Computed values

| crystal | space group | system | theory | remark | result | measured |
|---|---|---|---|---|---|---|
| zhangpeishanite (BaFCl) | - | -0.5% uniaxial deformation along [110] | PBE | - | volume 24.1 Å3/atom | unstrained BaFCl (P4/nmm): volume = 23.56 Å³/atom (diffraction) |
| SnSi3 | P-4m2 | - | revTPSS | - | second-order elastic constant C44 54.94 GPa; isotropic Poisson ratio (VRH) 0.247; theoretical Vickers hardness (Hv, empirical model) 6.933 GPa; longitudinal sound speed in the polycrystalline material 6.160 km/s; transverse acoustic velocity vT in polycrystalline form 3.573 km/s; Debye temperature derived from elastic moduli 412.6 K | - |
| L12 Pt3Al | - | fixed Pt3Ga cell | PBE | - | second-order elastic constant C44 102.5 GPa; isotropic Poisson ratio (VRH) 0.317; longitudinal sound speed in the polycrystalline material 4.381 km/s; transverse acoustic velocity vT in polycrystalline form 2.267 km/s; Debye temperature derived from elastic moduli 304.3 K | - |
| CuAl5 | P-3m1 | -3% uniaxial strain along [0001] | PBEsol | - | volume 15.2 Å3/atom | - |
| GeSi2O6 | C222 | - | PET-OMat-S+D3(BJ) (machine-learned potential) | - | volume 14.7 Å3/atom | - |
| SnSiO4 | C2/m | +1% biaxial strain in the (100) plane | PBEsol | - | maximum distance from Sn to its first-shell neighbors 1.939 Å; strain along the (100) plane normal -0.643 % | - |
| Y2V2AlSb | Amm2 | - | RPBE | not the ground state | computed band-gap energy 0.00 eV | - |
| Ir (iridium) | Im-3m | - | AM05 | - | volume 14.5 Å3/atom | Ir (Fm-3m): volume = 14.15 Å³/atom (diffraction) |
| ReLi2Cl6 | R-3 | - | HSE06@PBE | not the ground state | magnetic moment 0.33 Bohr magnetons per atom | - |
| Cd2Mg3S3Se2 | R3m | - | LDA | - | ΔHf -1.03 eV atom⁻¹ | - |
| spinel sodium tungstate | - | (001) biaxial strain, ε = +1.6% | PBE | - | harmonic mean of the directional hole effective masses 4.445 mₑ; strain energy Es 1.939 meV atom⁻¹; mean in-plane stress σ∥ (positive = tensile) 1.453 GPa | - |
| cubic perovskite yttrium orthoaluminate | - | - | r2SCAN+rVV10 | - | ΔHf -3.60 eV atom⁻¹ | YAlO3 (perovskite, Pnma): formation enthalpy = -1813.4 kJ/mol (298 K) |
| ordered InP0.4As0.6 | R3m | - | TPSS | doubtful: it includes the strain energy of another functional's geometry | ΔHf -0.19 eV atom⁻¹ | - |
| ordered In0.5Ga0.5Se | R3m | (0001) biaxial strain, ε = -1.6% | LDA | - | computed band-gap energy 0.61 eV | - |
| Hf2NbTiO8 | P-4m2 | - | PBEsol | doubtful | DOS within ~0.4 eV of EF 0.342 states/eV per atom | - |
| Hf2TaTiO8 | Pmm2 | - | PBEsol | - | ΔHf -3.13 eV atom⁻¹ | - |
| pyrochlore Y2Mn2O7 | - | (110) biaxial strain, ε = +2% | PBEsol | - | magnetic moment 0.55 Bohr magnetons per atom | unstrained Y2Mn2O7 (Fd-3m): saturation moment per atom = 0.4818 μB (powder, 5 K, magnetization versus field) |
| Zr4Al2CN | P312 | - | PBE | - | DOS within ~0.4 eV of EF 0.359 states/eV per atom | - |
| PbSnP2 | R3m | - | PBE+D3 | - | volume 31.9 Å3/atom | - |
| cubic double perovskite MgSr2TeO6 | - | - | PBE | - | ΔHf -2.31 eV atom⁻¹ | - |
| LaAu3SiAl | P2/m | -4.5% uniaxial deformation along [100] | PET-MAD-S 1.6 (machine-learned potential) | - | volume 19.2 Å3/atom | - |
| Ba2CrSeO6 | Fm-3m | - | r2SCAN | - | largest atomic spin magnetic moment 3.080 μ_B | - |
| CdMnO2 | R-3m | (0001) biaxial strain, ε = -1.2% | PBE | - | mean carrier speed at the Fermi energy 2.350 10⁵ m/s; largest atomic spin magnetic moment 4.293 μ_B; strain energy Es 2.486 meV atom⁻¹; mean in-plane stress σ∥ (positive = tensile) -2.538 GPa | - |
| KSbCrO3 | Imm2 | - | MACE-MPA-0 (machine-learned potential) | doubtful: it relaxed to a cell whose proportions differ from the given one's by over 8% | frequency of the lowest Γ-point optical mode (negative values denote imaginary frequencies) -237.0 cm⁻¹ | - |
| zinc-blende indium arsenide | F-43m | -0.75% uniaxial deformation along [111] | PBE | - | computed band-gap energy 0.00 eV | unstrained InAs (F-43m): band gap = 0.35 eV (bulk) |
| MoAg6 | Fm-3m | -1% uniaxial strain along [111] | EAM (force field) | - | volume 19.0 Å3/atom | - |
| Ti2CN | Pmm2 | - | GFN1-xTB (tight binding) | - | volume 10.2 Å3/atom | - |
| Y2Se2Te | I-4m2 | - | GW (G₀W₀@PBE) | - | computed band-gap energy 1.37 eV | - |
| ordered GeS0.25Te0.75 | Pm | (010) biaxial strain, ε = +4.5% | rev-vdW-DF2 | doubtful: the gap is so narrow that the bands may be inverted | harmonic mean of the directional hole effective masses 0.186 mₑ | - |
| Pb3Hf3N8 | Imm2 | fixed Zr3Hf3N8 cell | PBE | - | bulk modulus K 218 GPa | - |
| Ti5Al2C3 MAX phase | - | +1% uniaxial deformation along [1-100] | PBE | - | DOS within ~0.2 eV of EF 0.305 states/eV per atom | - |
| ordered In0.75Al0.25N | C2/m | +1% uniaxial deformation along [001] | PBEsol | - | maximum distance from Al to its first-shell neighbors 2.269 Å; mean lateral strain ε_lat -0.306 % | - |